First-principles data

DFT (LDA) gives MoZrN2 (space group P-6m2) a lowest q = 0 optical phonon frequency ν_opt (minus sign if imaginary) of 141.2 cm⁻¹.

In experiments on BiNbO4 (Pnna), the band gap is 3.08 eV (powder, diffuse reflectance). DFT-HSE06 gives bismuth niobate (BiNbO4) (space group Pnna) a theoretical VBM–CBM gap of 4.30 eV.

DFT-PBE gives MgCd2ZnO4 (space group P3m1) (under biaxial strain of -1.2% in the (10-10) plane) an average volume per atom of 14.6 Å^3/atom.

In the lab, TaN (P6/mmm) shows a volume of 11.31 Å³/atom (diffraction). rSCAN predicts that delta-tantalum nitride has an average volume per atom of 10.6 Å^3/atom.

DFT-PBEsol predicts that ScInGaN3 (space group Imm2) has a theoretical VBM–CBM gap of 1.09 eV.

SevenNet-l3i5 (machine-learned potential) predicts that LaHo3N4 (space group Pm-3m) has a bulk elastic modulus of 151 GPa.

PET-OMat-S+D3(BJ) (machine-learned potential) predicts that WSTe (space group R3m) (+1% biaxial strain in the (0001) plane) (remark: without LO-TO splitting) has a highest phonon wavenumber at q = 0 (without LO–TO splitting) of 393 cm⁻¹.

SCAN gives Ta2VC3 (space group Immm) an average DOS within approximately ±0.2 eV of the Fermi level of 0.397 states/eV per atom.